DFT results

| formula | space group | system | method | mean atomic volume [Å³/atom] | observed |
|---|---|---|---|---|---|
| wurtzite GaAs | P63mc | -2% biaxial strain in the (10-10) plane | DFT (PBE) | 23.3 | unstrained GaAs (F-43m): volume 22.59 Å³/atom (diffraction) |
| aluminium tantalate (AlTaO₄) | No. 115 | - | PET-MAD-S 1.6 (machine-learned potential) | 9.8 | AlTaO4 (C2/m): volume 11.73 Å³/atom (diffraction) |
| Cu | Fm-3m | - | DFT (PBE) | 12.0 | volume 11.81 Å³/atom (diffraction) |
| cubic PbTiO3 | Pm-3m | - | MACE-MPA-0+D3(BJ) (machine-learned potential) | 12.3 | PbTiO3 (P4mm): volume 12.63 Å³/atom (diffraction) |